Calculated properties

We ran GGA-PBEsol on Mg2Rh3In intermetallic (Cmmm) (-0.75% [100] uniaxial strain) and found that its calculated E_gap is 0.00 eV.
We ran mBJ+SOC on 2H-WSe2 (P63/mmc) (+2.4% shear strain between [11-20] and [1-100]) and found that its calculated E_gap is 1.15 eV. Experimentally, unstrained WSe2 (layer-type, P63/mmc) has a band gap of 1.2 eV.
When SbBr3 (P-1) (at a pressure of 1 GPa) is calculated with GW (G0W0@HSE06), the calculated E_gap is 3.25 eV.
When SnGe8Pb3 (Pmm2) (at a pressure of 1.5 GPa) is calculated with HSE, the calculated E_gap is 0.00 eV.
When V2Fe intermetallic (P-3m1) (lattice fixed to that of V2Ru) is calculated with HSE, the calculated E_gap is 0.00 eV.
We ran HSE on C15 TaV2 (Fd-3m) (-2% uniaxial strain along [110]) and found that its calculated E_gap is 0.00 eV. As measured, unstrained TaV2 (C-15, Fd-3m) has a band gap of 0 eV (a metal, no gap).
When Mg2HgZn3Se6 (magnesium mercury zinc selenide) (P3m1) is calculated with r²SCAN, the calculated E_gap is 0.95 eV.
We ran r²SCAN50 on K3P (P63/mmc) and found that its calculated E_gap is 2.74 eV.
We ran DD-r²SCANH on MgZnSSe (P63mc) and found that its calculated E_gap is 3.68 eV.
When ZnN6 (zinc nitride) (C2) (uniaxial strain ∥ [100]: +3%, transverse dimensions constant) is calculated with DD-RSH-CAM, the calculated E_gap is 7.09 eV.
When Mg4CdS5 (magnesium cadmium sulfide) (I-4m2) is calculated with HSE, the calculated E_gap is 3.74 eV.
When WCrO4 (tungsten chromium oxide) (Immm) is calculated with HSE (remark: doubtful: the cells may differ in a second way, such as a distortion that only some of them made, so their differences needn't come from the stated change), the calculated E_gap is 1.91 eV.
We ran GGA-PBEsol on Nb2CuCS2 (P3m1) (at a pressure of 2.5 GPa) and found that its calculated E_gap is 0.00 eV.
When AlBN2 (Pmn21) (-1% biaxial strain in the (001) plane) is calculated with HSE, the calculated E_gap is 5.76 eV.
We ran LDA on Mg3Y2Mn (P4/mmm) and found that its calculated E_gap is 0.00 eV.
When SbAsTe3 (Cm) is calculated with M05-2X, the calculated E_gap is 2.32 eV.
When CsLuO2 (P63/mmc) is calculated with B3PW91, the calculated E_gap is 4.33 eV.
When MgGaAsO (Pca2_1) is calculated with PBE0, the calculated E_gap is 2.42 eV.
When BaB2SnO6 (R-3) (under biaxial strain of -1.5% in the (0001) plane, other dimensions fixed) is calculated with r²SCAN+SOC, the calculated E_gap is 4.78 eV.
We ran HSE on Pd4GeSi (P4mm) and found that its calculated E_gap is 0.00 eV.
We ran HSE12 on Ni2AgAl3 intermetallic (P4/mmm) and found that its calculated E_gap is 0.00 eV.
We ran HISS on Ga5AlN6 (gallium aluminum nitride) (Cmmm) and found that its calculated E_gap is 2.60 eV.
When Li2TiTeO6 (R3) is calculated with HSE, the calculated E_gap is 4.59 eV. Experiment gives Li2TiTeO6 (Pnn2) a band gap of 3.67 eV.
When Al3PSb2 (Imm2) (+4.5% (001) biaxial strain) is calculated with GGA-PBEsol, the calculated E_gap is 0.61 eV.